Computed values

KCuZrSe3 (No. 63) | r²SCAN | calculated bandgap energy: 0.5 eV; vs lab value: band gap = 0.9 eV (powder, diffuse reflectance)
ZrNbO4F (No. 17) | HSE | calculated bandgap energy: 4.7 eV
CsUTaS6 (Cmme) | r²SCAN | calculated bandgap energy: 1.1 eV
Sm2Pt2Cd (No. 127) | GGA-PBE (remark: 4f levels left out) | calculated bandgap energy: 0.0 eV
RaB3O5Cl (No. 113) | HSE | calculated bandgap energy: 5.5 eV
rubidium indium diselenide (No. 119) | HSE | calculated bandgap energy: 1.9 eV
FeO (C2/m) | r2SCAN+U | calculated bandgap energy: 0.0 eV
RbAu2Br7 (No. 5) | r2SCAN+rVV10 | calculated bandgap energy: 0.8 eV
RbCON4H (No. 2) | HSE | calculated bandgap energy: 5.2 eV
BiB2O3F3 (No. 1) | HSE06 with spin-orbit coupling | calculated bandgap energy: 5.0 eV
BiAlO3 (No. 8) | HSE | calculated bandgap energy: 3.1 eV
simple hexagonal graphite (carbon) | HSE | calculated bandgap energy: 0.0 eV; vs lab value: C (phase not stated): band gap = 5.5 eV (indirect)
Cs2Zn3S4 (No. 21) | GGA-PBE | calculated bandgap energy: 2.3 eV
Na3Ni2AlO6 (No. 12) | r2SCAN+U | calculated bandgap energy: 0.8 eV
Ca2SBr2 (No. 194) | HSE | calculated bandgap energy: 4.6 eV
CsCoO2 (Pnma) | r2SCAN+U | calculated bandgap energy: 1.4 eV